Computed values

GaP (space group R-3m) ((10-10)-plane biaxial strain: -2.4%, cell clamped out of plane) was studied in DFT (LDA), where its hole mass (harmonic mean over directions) equals 0.230 m_e, its energy relative to the unstrained cell equals 16.46 meV/atom and its mean in-plane stress, positive in tension equals -5.756 GPa. In experiments on unstrained GaP (F-43m), the hole mass is 0.5 m_e (mean value).
Within DFT-PBE, TiWRuAg (space group P4mm) is found to have a lowest optical phonon at the zone centre (negative if imaginary) of 108.7 cm⁻¹.
TiSiO₄ (space group P-3m1) was studied in DFT-r2SCAN, where its energy of formation equals -3.03 eV/atom.
Within DFT-r2SCAN, SnGeSi2O8 (space group C2) (+3% biaxial strain in the (001) plane) is found to have a calculated smallest direct gap of 4.154 eV.
HfTiO₄ (space group P-4m2) was studied in DFT-PBE (remark: doubtful: it includes the strain energy of another functional's geometry), where its energy of formation equals -3.17 eV/atom. As measured, HfTiO4 (orthorhombic alpha-PbO2 type, disordered, Pbcn) has a formation enthalpy of -2034 kJ/mol, or -3.513 eV/atom (powder, 298 K, oxide-melt solution calorimetry with tabulated oxide enthalpies).
Within DFT-PBEsol, HgZnSSe (space group P3m1) (+1.6% equibiaxial strain in (0001)) is found to have a lowest optical phonon at the zone centre (negative if imaginary) of 18.92 cm⁻¹.
ZrTiS₄ (space group P-3m1) was studied in PBE+D3(BJ), where its energy of formation equals -1.50 eV/atom.
Within vdW-DF, Cu₂InGaSe₄ (space group I-4) is found to have a volume of 26.3 Å³/atom.
Ba2YCu3O8 (space group P4/mmm) (+2% biaxial strain in the (001) plane) was studied in DFT-r2SCAN, where its strain normal to the (001) plane equals -1.342 %.
Within DFT-PBE, VMoO₅ (space group Amm2) is found to have an energy of formation of -2.04 eV/atom.
Sn2GeSiSe8 (space group Cmm2) was studied in DFT-PBE, where its energy of formation equals -0.08 eV/atom.
Within DFT-PBE, 8H-ZnS (space group P63mc) (+0.75% uniaxial strain along [0001]) is found to have a volume of 20.2 Å³/atom. In experiments on unstrained ZnS (8-layer polytype, P63mc), the volume is 19.71 Å³/atom (diffraction).
cinnabar HgTe (space group P3121) (at 4 GPa) was studied in MACE-MPA-0 (machine-learned potential), where its lowest optical phonon at the zone centre (negative if imaginary) equals 27.21 cm⁻¹.
Within DFT-PBEsol, TiMoB3 (space group Cmcm) is found to have a volume of 9.2 Å³/atom.
CdZnS₂ (space group P3m1) (-3.6% uniaxial deformation along [1-100], cell otherwise fixed) was studied in DFT-PBEsol, where its mean distance to the nearest neighbour equals 2.343 Å, its shortest distance from Zn to its first shell of neighbours equals 2.292 Å and its longest distance from Zn to its first shell of neighbours equals 2.348 Å.
HfTi₄Cr₂N₇ (space group R3m) was studied in DFT-PBEsol, where its calculated band gap equals 0.00 eV.
Within DFT-PBE, Ag₂TaNbO₆ (space group R-3) is found to have a volume of 12.4 Å³/atom.
Within DFT-PBEsol, Hf2TiMoN4 (space group P4mm) (at 6 GPa) is found to have a density of states within about 0.2 eV of the Fermi level of 0.469 states/eV per atom.
Within r2SCAN+SOC, Sr₂SnGeF₈ (space group P4mm) (lattice fixed to that of Ba₂SnGeF₈) is found to have a calculated band gap of 4.33 eV.
MgZn₂O₃ (space group P3m1) was studied in revTPSS (remark: doubtful), where its hole mass (harmonic mean over directions) equals 0.573 m_e.
Within PBE+D3(BJ), NbW3S8 (space group Pmm2) (+0.5% biaxial strain in the (010) plane) is found to have an energy relative to the unstrained cell of 0.711 meV/atom and a mean in-plane stress, positive in tension of 1.385 GPa.
Within DFT-PBE, PtCu₅ (space group P2/m) (lattice fixed to that of PtNi₅) is found to have a density of states within about 0.2 eV of the Fermi level of 0.330 states/eV per atom.
YGaAlN₃ (space group Cm) ([001] axis strained uniaxially by +1.5%) was studied in PET-MAD-S 1.6+D3(BJ) (machine-learned potential), where its energy relative to the unstrained cell equals 1.895 meV/atom and its uniaxial stress, positive in tension equals 3.155 GPa.
Within DFT-PBEsol, AgO (space group P4₂/mmc) (+1.6% equibiaxial strain in (001)) is found to have a calculated band gap of 0.00 eV. In experiments on unstrained AgO (P21/c), the band gap is 1.0 eV (lower end of a quoted experimental range).